Calculated properties

With PET-OMat-S (machine-learned potential), we obtain for monoclinic NbCr3O8 (Pm, No. 6) a volume of 11.8 Å³ per atom.
Calculations on hexagonal Sr3Co2MoO9 (P6_3/mmc, No. 194) with PBE+U yield a volume of 12.0 Å³ per atom.
With PET-OMat-S (machine-learned potential), we obtain for CoNi7Si3Ge (Pm) (+1.2% uniaxial strain along [001]) a volume of 11.2 Å³ per atom.
With CHGNet 0.3.0 (machine-learned potential), we obtain for orthorhombic TiTaO4 (Cmmm, No. 65) a volume of 11.5 Å³ per atom.
With PET-OMat-S (machine-learned potential), we obtain for tetragonal MgHgZn2Te4 (P-4m2, No. 115) a volume of 32.5 Å³ per atom.
With PBEsol, we obtain for tetragonal FeCo3 (P4/mmm, No. 123) a volume of 10.6 Å³ per atom.
Calculations on rhombohedral ordered Hg0.5Mg0.5O (R3m, No. 160) with SevenNet-l3i5 (machine-learned potential) yield a volume of 15.3 Å³ per atom.
With PET-OMat-S (machine-learned potential), we obtain for rhombohedral EuMnO2 (R-3m, No. 166) (remark: not the ground state) a volume of 13.9 Å³ per atom.
Calculations on orthorhombic HfMoN2 (Pnnm, No. 58) with PBEsol yield a volume of 10.7 Å³ per atom.
With r²SCAN, we obtain for B1 InN a volume of 12.7 Å³ per atom. Experimentally, InN (P63mc) has a volume of 15.39 Å³/atom (diffraction).
Calculations on hexagonal Ni3V2Sb4 (P6_3/mmc, No. 194) with PBE yield a volume of 17.7 Å³ per atom.
Calculations on Ga2AlAs2Sb (P3m1) (+0.5% uniaxial strain along [11-20]) with r²SCAN yield a volume of 24.9 Å³ per atom.
Calculations on rhombohedral TaSi4C3Ge2 (R3m, No. 160) with rev-vdW-DF2 yield a volume of 14.2 Å³ per atom.
Calculations on cubic InB3N4 (P-43m, No. 215) with PBEsol yield a volume of 8.0 Å³ per atom.
Calculations on monoclinic Pb5SnS4Se2 (C2/m, No. 12) (-1.5% uniaxial deformation along [010]) with PET-OMAD-S (machine-learned potential) yield a volume of 26.1 Å³ per atom.
With PET-MAD-S 1.6 (machine-learned potential), we obtain for orthorhombic NbHfSiGe (Pmmm, No. 47) a volume of 17.3 Å³ per atom.
Calculations on Li2CdZnF6 (R3) (-1% biaxial strain in the (11-20) plane) with PBEsol yield a volume of 11.0 Å³ per atom.
Calculations on Ba3ZrTi2O9 (Pmm2) with PBEsol yield a volume of 13.4 Å³ per atom.
With PBE, we obtain for rock-salt HfC a volume of 12.5 Å³ per atom.
Calculations on zinc-blende InSb (F-43m) with r²SCAN yield a volume of 35.2 Å³ per atom. Experiment gives it a volume of 33.98 Å³/atom (diffraction).
Calculations on trigonal Ga2NAs (P3m1, No. 156) with PBE+D3 yield a volume of 17.0 Å³ per atom.
Calculations on orthorhombic SrPbTi2O6 (Pmm2, No. 25) (under an applied pressure of 16 GPa) with optB88-vdW (remark: doubtful) yield a volume of 11.4 Å³ per atom.
With LDA, we obtain for tetragonal Mg2CdZnO4 (P4/mmm, No. 123) (-1.5% equibiaxial strain in (001)) a volume of 10.2 Å³ per atom.
With PBE, we obtain for PrMnAl2Sn2 (Cmcm) a volume of 22.0 Å³ per atom.
Calculations on rhombohedral ordered Ge0.125Si0.875 (R3, No. 146) with r²SCAN yield a volume of 18.6 Å³ per atom.
Calculations on tetragonal AgCuTl2S4 (I-4, No. 82) with MACE-MPA-0 (machine-learned potential) yield a volume of 24.6 Å³ per atom.
Calculations on hexagonal NbMnSi (P-62m, No. 189) with PET-OMat-S (machine-learned potential) yield a volume of 14.0 Å³ per atom. When it is measured, the volume is 14.07 Å³/atom (diffraction).
Calculations on trigonal Ge2SbGaTe5 (P3m1, No. 156) (-2% equibiaxial strain in (0001)) with vdW-DF-C09 yield a volume of 27.9 Å³ per atom.
Calculations on TiNbCu4Al2 (P4/mmm) with PBE yield a volume of 14.0 Å³ per atom.
Calculations on tetragonal KAg2AsO4 (I-42m, No. 121) with SevenNet-l3i5 (machine-learned potential) yield a volume of 16.2 Å³ per atom. As measured, it has a volume of 15.42 Å³/atom (293 K, diffraction).
Calculations on TaSiCSn (Pmm2) (at 5 GPa) with PBEsol yield a volume of 15.9 Å³ per atom.
Calculations on trigonal ordered Sn0.125Si0.875C (P3m1, No. 156) (-3% uniaxial deformation along [0001]) with r²SCAN+D3(BJ) yield a volume of 10.6 Å³ per atom.